Nd2LuGa5O12 (I41/acd), start: r²SCAN; G0W0 from r2SCAN (remark: 4f levels left out); min. Eg^dir (G0W0, r2SCAN start) 5.65 eV; minimum direct gap minus fundamental gap from G0W0 on top of r2SCAN 0.00 eV
As4S3 (R3m), start: r²SCAN; G0W0 from r2SCAN; min. Eg^dir (G0W0, r2SCAN start) 3.58 eV; minimum direct gap minus fundamental gap from G0W0 on top of r2SCAN 0.44 eV
LiInTe2 (P-4m2); G0W0 from r2SCAN; min. Eg^dir (G0W0, r2SCAN start) 2.13 eV; minimum direct gap minus fundamental gap from G0W0 on top of r2SCAN 0.00 eV [lab value: LiInTe2 (tetragonal, I-42d): band gap 1.5 eV (direct)]
Bi2TeSe2 (R3m), start: r²SCAN; G0W0 from r2SCAN; min. Eg^dir (G0W0, r2SCAN start) 1.05 eV; minimum direct gap minus fundamental gap from G0W0 on top of r2SCAN 0.00 eV [lab value: Bi2TeSe2 (alloy, R-3m): band gap 0.25 eV (ARPES at 10-80 K)]